DFT results

| Crystal | Space group | Theory | Remark | Result | experimental value |
|---|---|---|---|---|---|
| Sc5Sn3 | P63/mcm | optB86b-vdW | - | lattice constant a 8.384 Å; lattice constant c 6.038 Å | a = 8.35, c = 6.055 Å (diffraction) |
| Ce-Ni compound Ce7Ni3 | No. 186 | r2SCAN | - | cohesive energy 4.31 eV per atom | - |
| trirutile nickel tantalate | - | r2SCAN+U | - | longitudinal speed of sound 6.33 km/s; transverse speed of sound 3.37 km/s; Debye temperature 488 K | - |
| Ba4B11O20F | Cmc21 | RPBE | it relaxed far from the starting structure | energy of formation -2.56 eV/atom | - |
| FeB-type titanium monoboride | - | r2SCAN+rVV10 | - | volume 10.6 Å³/atom | volume 10.67 Å³/atom (diffraction) |
| chalcopyrite copper indium disulfide | - | optB88-vdW | - | energy of formation -0.55 eV/atom | formation enthalpy -221.7 kJ/mol |
| Heusler LiPd2Ge | Fm-3m | LAK | - | volume 14.5 Å³/atom | - |
| C15 GdPt2 | - | BEEF-vdW | - | volume 19.6 Å³/atom | volume 18.54 Å³/atom (diffraction) |